Simulation summary

| formula | symmetry | system | functional | remark | result | lab value |
|---|---|---|---|---|---|---|
| rhombohedral Hf5W2 | R-3m | - | r2SCAN | - | mean atomic volume 20 Å^3/atom | - |
| Y4PSe2Te | P2/m | - | MACE-MPA-0 (machine-learned potential) | - | bulk modulus K 70 GPa | - |
| Ti5In2 | C2/m | -3% uniaxial strain along [001] | PBEsol | - | mean atomic volume 17 Å^3/atom | - |
| cubic LiMgCoPb | F-43m | - | r2SCAN | doubtful | frequency of the lowest Γ-point optical mode (negative values denote imaginary frequencies) -164.3 cm⁻¹ | - |
| orthorhombic SrLaCuS3 | Cmcm | - | HSE06 | - | computed smallest direct gap 2.583 eV | SrLaCuS3 (alloy, Pnma): band gap = 1.86 eV (diffuse reflectance) |
| orthorhombic ordered CdSnSe1.5Te0.5 | Amm2 | - | LDA | - | N(E) within ~0.2 eV of EF 0.284 states/eV per atom | - |
| triclinic C7H7BrO4 | P-1 | - | rVV10 | - | frequency of the lowest Γ-point optical mode (negative values denote imaginary frequencies) 33.80 cm⁻¹ | - |
| orthorhombic Co3Al2B2 | Cmmm | - | PBEsol | - | bulk modulus K 204 GPa | - |
| rhombohedral Sc4PtNi2In | R-3m | - | r2SCAN+rVV10 | - | mean atomic volume 18 Å^3/atom | - |
| Sc4C3 | I-43d | -2.4% biaxial strain in the (110) plane | HSE06 | - | computed smallest direct gap 0.892 eV; total energy per atom referenced to zero strain 12.73 meV per atom; mean in-plane stress σ∥ (positive = tensile) -6.521 GPa | - |
| orthorhombic ordered Sn0.25Si0.75O2 | Immm | - | HSE06@PBE | - | computed energy gap 5.7 eV | - |
| L12 Fe3Ga | - | 120° magnetic order | LDA | - | N(E) within ~0.2 eV of EF 1.577 states/eV per atom; Fermi-surface average of vF 1.235 10⁵ m/s; largest single-site spin moment (m_max) 1.650 μB; energy relative to the FM-initialized state 195.1 meV per Fe atom | Fe3Ga (Fm-3m): ordered moment = 1.7 μB (for Fe) |
| monoclinic CH7P7O4 | Pc | 3 GPa | HSEsol | - | computed energy gap 1.8 eV | - |
| monoclinic Mg3Y2LuN3O3 | C2/m | - | SevenNet-0 (machine-learned potential) | - | mean atomic volume 13 Å^3/atom | - |
| orthorhombic ordered SnS0.75Te0.25 | Amm2 | - | PET-MAD-S 1.6 (machine-learned potential) | doubtful: it relaxed to a cell whose proportions differ from the given one's by over 8% | mean atomic volume 29 Å^3/atom | - |
| orthorhombic Ag2Tl | Cmcm | - | PET-OMAD-S (machine-learned potential) | - | formation enthalpy 0.1 eV per atom | - |
| tetragonal CaRuFeP2 | I-4m2 | - | PBEsol+DMFT | - | largest lasting magnetic moment of any d shell in the paramagnetic regime 0.155 μB; maximum instantaneous local moment of a d shell 1.681 μB; quasiparticle mass enhancement 1/Z 1.218 | - |
| tetragonal YZrCo2 | P4/mmm | - | MACE-MPA-0 (machine-learned potential) | - | polycrystalline shear modulus in the Voigt-Reuss-Hill approximation 41.88 GPa; E_Hill 111.4 GPa; elastic stiffness coefficient c11 188.2 GPa; elastic stiffness coefficient c12 69.30 GPa; elastic stiffness coefficient c13 69.72 GPa; elastic stiffness coefficient c33 189.6 GPa | - |
| orthorhombic PtFe2Ni5 | Cmmm | - | PET-OMat-S (machine-learned potential) | - | mean atomic volume 12 Å^3/atom | - |
| Cu2MnCl4 | I-4 | - | PBEsol | - | harmonic mean of the directional hole effective masses 1.263 m_e; largest single-site spin moment (m_max) 4.164 μB; polycrystalline shear modulus in the Voigt-Reuss-Hill approximation 4.95 GPa; E_Hill 14.13 GPa; elastic stiffness coefficient c11 36.78 GPa; elastic stiffness coefficient c12 31.89 GPa | - |
| MnFePt4Ga2 | P4/mmm | - | HISS | - | computed energy gap 0.0 eV | - |
| orthorhombic AsNS2Cl6 | Immm | cell parameters taken from SbNS2Cl6 | r2SCAN+D3(BJ) | - | CBM effective mass 0.71 m_e | - |
| monoclinic Bi2InS4I | C2/m | under biaxial strain of -1.5% in the (001) plane | HSE06 | - | computed smallest direct gap 2.156 eV | - |
| YZnPb | P63/mmc | - | HISS | - | N(E) within ~0.4 eV of EF 0.120 states/eV per atom | - |